Compound	Symmetry	Case	Theory	Remark	Calculated electronic band gap [eV]	experimental value
MgZrRuRh	P-43m	-	HSE06 hybrid DFT	-	0.00	-
hexaiodobenzene (C$_{6}$I$_{6}$)	-	-1.5% biaxial strain in the (001) plane	TPSSh	-	1.87	-
Cs2NaScCl6 (cesium sodium scandium chloride)	P4/mmm, tetragonal	P4/mmm ordering, 33% unlike pairs	r²SCANh	-	2.83	-
AlNb$_{3}$TiW$_{3}$	R3	-	HSE06 hybrid DFT	-	0.00	-
Br$_{3}$I$_{3}$Rb$_{2}$Zr	R$\bar{3}$m	-	DFT (PBEsol)	-	1.81	-
Ca$_{2}$EuSn$_{4}$	Immm	-	WC	-	0.00	-
La4PTe2S	P2/m	-	r2SCAN meta-GGA	-	0.00	-
ordered WSi$_{1.5}$Ge$_{0.5}$	Amm2	-	DFT (PBEsol)	-	0.00	-
CaGdSeS	P4mm	-	HSE06 hybrid DFT	not the ground state	0.00	-
Lu$_{6}$Se$_{5}$	C2/m	+1.6% biaxial strain in the (001) plane, other dimensions held	HSE06 hybrid DFT	-	0.00	-
Li$_{2}$O	Pnma	-1.5% biaxial strain in the (100) plane	HSE06 hybrid DFT	-	7.86	unstrained Li2O (Fm-3m): band gap = 8.0 eV
Ba$_{3}$Ge$_{4}$	Immm	at 4.5 GPa	r2SCAN meta-GGA	-	0.00	-
Sc$_{5}$Se$_{4}$Sn	I4/m	-	OFR2	-	0.00	-
OSc$_{2}$	P$\bar{3}$m1	-	HSE12s	-	0.00	-
Cs$_{3}$FH$_{2}$	P$\bar{3}$m1	-	GW (G0W0 from PBEsol)	-	4.92	-
Ni$_{2}$Si$_{2}$Zr	I4/mmm	+6.75% shear strain between [100] and [001]	r2SCAN meta-GGA	-	0.00	-
CoAgCu2	Pmm2	-	DFT (PBEsol)	-	0.00	-
IrOs$_{5}$	Amm2	-	TM	-	0.00	-
Te$_{4}$Ti$_{5}$	I4/m	-	HSE06 hybrid DFT	-	0.00	-
ordered MgMo$_{0.75}$W$_{0.25}$N$_{2}$	Imm2	-3% biaxial strain in the (001) plane, other dimensions held	GW (G0W0 from r²SCAN)	-	1.28	-
Al$_{3}$Co$_{4}$Ni	Immm	-	DFT (PBEsol)	-	0.00	-
Be$_{3}$MgSe$_{4}$	P$\bar{4}$3m	-	evGW0@r²SCAN	-	4.24	-
C10H6Te2	P-1	-3.6% biaxial strain in the (001) plane, other dimensions held	M06-HF	-	7.79	-
ordered Ga$_{0.5}$Al$_{0.5}$N	Cm	-	DFT (PBEsol)	-	2.92	-